DFT results

| Formula | Symmetry | Method | Calculated smallest direct gap [eV] | observed |
|---|---|---|---|---|
| BN | Fmm2 | GW (G0W0 from PBEsol) | 6.228 | BN (hexagonal (h-BN), P63/mmc): smallest direct gap = 6.4 eV (film, 300 K, photocurrent spectroscopy) |